Simulation summary

At the DFT-HSE06 level, LuSc₂SbO₇ in Cmcm, no. 63 shows a computed energy gap of 5.3 eV.
According to DFT-r2SCAN, CoIr2Zn in P-6m2 has a computed energy gap of 0.0 eV.
According to DFT-HSE06, Ba2GaNbO6 in Fm-3m has a computed energy gap of 4.9 eV.
According to DFT-HSE06, GeTa2O6 in P-1 has a computed energy gap of 3.4 eV.
At the DFT-HSE06 level, lanthanum copper oxysulfide (LaCuOS) in P4/nmm, no. 129 shows a computed energy gap of 2.9 eV. As measured, it has a band gap of 3.14 eV (tetragonal layered LaCuOS-type, powder, optical absorption edge).
According to HSEsol, CsZn₂AlTe₄ in C222₁, no. 20 has a computed energy gap of 1.9 eV.
At the r2SCAN+U+rVV10 level, PdV2F12 in P21 shows a computed energy gap of 1.6 eV.
According to DFT-HSE06, BiAsSe₃ in P2₁/c, no. 14 has a computed energy gap of 1.6 eV.
According to DFT-r2SCAN, Nb₂VS₄ in Pnnm, no. 58 has a computed energy gap of 0.0 eV.
According to DFT-HSE06, Li₂SbAsO₄F₄ in P1̄, no. 2 has a computed energy gap of 4.3 eV.
At the r2SCAN+rVV10 level, Zn₃BeS₄ in P4̄3m, no. 215 shows a computed energy gap of 3.4 eV.
At the DFT-r2SCAN level, Li2PrGe2 in I4/mmm (remark: 4f levels left out) shows a computed energy gap of 0.0 eV.
According to DFT-HSE06, Mg₃Zn₁₅Ge₂F₄₀ in P1, no. 1 has a computed energy gap of 4.4 eV.
According to evGW0, CsGaS₂-mC16 has a computed energy gap of 5.5 eV.
According to DFT-HSE06, LiBiO3 in Pccn has a computed energy gap of 1.6 eV. Experimentally, LiBiO3 (Pccn) has an optical gap of 1.8 eV (diffuse reflectance).
At the DFT-HSE06 level, GdIn₁₃Se₂₁ in P3, no. 143 shows a computed energy gap of 1.3 eV.